DFT results

Compound; Space group; Case; Method; Remark; Result; measured
barium lanthanum tantalum oxide Ba2LaTaO6; #148; under biaxial strain of -1.2% in the (10-10) plane; B1WC; -; calculated bandgap energy 4.96 eV; -
calcium molybdenum oxide CaMoO4; #13; -; GAM; doubtful: it includes the strain energy of another functional's geometry; ΔHf -2.18 eV/atom; CaMoO4 (I41/a): formation enthalpy = -1546 kJ/mol, or -2.671 eV/atom (298 K, Kubaschewski's thermochemical tables)
cobalt ruthenium silicide Co2RuSi2; #69; -; GGA-PBEsol; -; V/N 12.0 Å³/atom; -
CsRbH2Br4; I422; -; PET-OMat-S (machine-learned potential); -; "polycrystalline shear modulus in the Voigt-Reuss-Hill approximation 4.72 GPa; E_VRH 12.14 GPa; stiffness matrix element C11 15.60 GPa; stiffness matrix element C12 9.50 GPa; stiffness matrix element C13 5.21 GPa; stiffness matrix element C33 14.70 GPa"; -
intermetallic V2Ni2PtPd; #25; -; HSE; -; ΔHf -0.31 eV/atom; -
TlPS2Se2; P1; -; GGA-PBEsol; doubtful; "orientationally averaged electronic relative permittivity εr,∞ 9.254; n∞ (orientational average) 3.042"; -
TaTiGe; I4/mmm; -; HSE; -; bulk modulus K 181 GPa; -
Gd3As2Bi; #164; -; HISS; -; V/N 27.6 Å³/atom; -
NiPtAs4; P21/c; -; GGA-PBEsol; -; V/N 16.7 Å³/atom; -
lanthanum yttrium copper oxide LaYCu2O4; #164; -; SevenNet-0 (machine-learned potential); -; "polycrystalline shear modulus in the Voigt-Reuss-Hill approximation 25.07 GPa; E_VRH 69.74 GPa; stiffness matrix element C11 146.7 GPa; stiffness matrix element C12 69.96 GPa; stiffness matrix element C13 81.55 GPa; stiffness matrix element C33 220.8 GPa"; -
SrZn2Bi2; P-3m1; -; PET-MAD-S 1.6 (machine-learned potential); without LO-TO splitting; highest phonon wavenumber at q = 0 (without LO–TO splitting) 139 cm^-1; -
intermetallic BaGa2; #227; -; SevenNet-0 (machine-learned potential); -; "polycrystalline shear modulus in the Voigt-Reuss-Hill approximation 9.57 GPa; E_VRH 26.23 GPa; stiffness matrix element C11 48.76 GPa; stiffness matrix element C12 26.01 GPa; stiffness matrix element C44 8.53 GPa; νH 0.370"; -
intermetallic TiTaPtAl5; #25; -; PBEsol+DMFT; -; "maximum PM-phase persistent d-shell moment 0.181 μB; maximum short-time (τ = 0) d-shell moment 1.655 μB; mass enhancement factor 1.077"; -
intermetallic Ca4ZnIn; #123; -; HSE; -; DOS near EF (about ±0.2 eV) 0.709 states/eV per atom; -
Sc4BSe3; #65; -; GGA-PBEsol; without LO-TO splitting; highest phonon wavenumber at q = 0 (without LO–TO splitting) 481 cm^-1; -
PdGeSe4; #10; -; rVV10; -; ΔHf -0.18 eV/atom; -